Computed values

We ran r2SCAN+rVV10 on monoclinic In4 S2 Se3 (C2/m) and found that its modulus of rigidity is 14 GPa and its Young's modulus E is 36 GPa.
We ran DFT (r2SCAN) on monoclinic Ba2 O6 Sr1 U1 (P2$_{1}$/c) and found that its modulus of rigidity is 41 GPa and its Young's modulus E is 108 GPa.
When LaPdAs (P63/mmc) is calculated with DFT (PBEsol), the modulus of rigidity is 43 GPa and the Young's modulus E is 113 GPa.
When monoclinic Ni1 Pd3 Si4 (P2$_{1}$/m) is calculated with DFT (r2SCAN), the modulus of rigidity is 70 GPa and the Young's modulus E is 184 GPa.
We ran r2SCAN+rVV10 on rhombohedral In2 Mg3 Se6 (R3) and found that its modulus of rigidity is 15 GPa and its Young's modulus E is 40 GPa.
When ZrTaN (P4/nmm) is calculated with DFT (PBEsol), the modulus of rigidity is 102 GPa and the Young's modulus E is 267 GPa.
When rhombohedral Ge3 Se1 Te4 Y8 (R$\bar{3}$m) is calculated with r2SCAN+rVV10, the modulus of rigidity is 45 GPa and the Young's modulus E is 112 GPa.
We ran r2SCAN+D4 on Nd3NSe3 (Pnma) and found that its modulus of rigidity is 31 GPa and its Young's modulus E is 78 GPa.
When Bi2MgTiO6 (P21/c) is calculated with r2SCAN+rVV10, the modulus of rigidity is 79 GPa and the Young's modulus E is 205 GPa.
We ran DFT (r2SCAN) on tetragonal As2 Hf1 Ni4 (P4$_{2}$/mnm) and found that its modulus of rigidity is 65 GPa and its Young's modulus E is 175 GPa.
We ran r2SCAN+rVV10 on velikite (Cu$_{2}$HgSnS$_{4}$) and found that its modulus of rigidity is 23 GPa and its Young's modulus E is 64 GPa.
We ran r2SCAN+rVV10 on monoclinic Na6 Se7 Si2 (C2/c) and found that its modulus of rigidity is 12 GPa and its Young's modulus E is 32 GPa.
When tetragonal Si3 Ta4 V1 (I4/mcm) is calculated with DFT (r2SCAN), the modulus of rigidity is 126 GPa and the Young's modulus E is 318 GPa.
We ran DFT (r2SCAN) on CuNbO3F (P-1) and found that its modulus of rigidity is 51 GPa and its Young's modulus E is 133 GPa.
When orthorhombic S2 Sc3 Se2 (Cmmm) is calculated with DFT (r2SCAN), the modulus of rigidity is 51 GPa and the Young's modulus E is 124 GPa.
We ran r2SCAN+rVV10 on alpha-germanium nitride and found that its modulus of rigidity is 98 GPa and its Young's modulus E is 251 GPa. In the lab, Ge3N4 (Fd-3m) shows a shear modulus of 188 GPa (laser ultrasonics).